DFT results

compound	symmetry	system	functional	calculated E<sub>g</sub>^QP (G₀W₀) [eV]	experiment
Lu2Si2O7	C2/m	-	G0W0@r²SCAN	7.60	optical gap = 7.15 eV (10 K, exciton peak in synchrotron VUV luminescence excitation)
monoclinic Pb<sub>3</sub>(PO<sub>4</sub>)<sub>2</sub>	C2/c	-	G0W0@r²SCAN	5.72	-
orthorhombic ScInTe<sub>3</sub>	Cmc2<sub>1</sub>	-	G0W0@r²SCAN	1.34	-
Ca5CdO6	C2/m	atoms: as cut	G0W0@r²SCAN	5.32	-
orthorhombic ZnInAsSe	Pmn2<sub>1</sub>	-	G0W0@r²SCAN	1.14	-
tetragonal LuOI	P4/nmm	atoms: as cut	G0W0@r²SCAN	5.12	-
rhombohedral Ba<sub>2</sub>SbH	R-3m	against: InP	G0W0@r²SCAN	2.16	-
rhombohedral Zn<sub>5</sub>Se<sub>4</sub>S	R3m	-	G0W0@r²SCAN	2.80	ZnS0.2Se0.8 (P63mc): band gap = 2.84 eV (nanostructure, UV-vis absorption edge)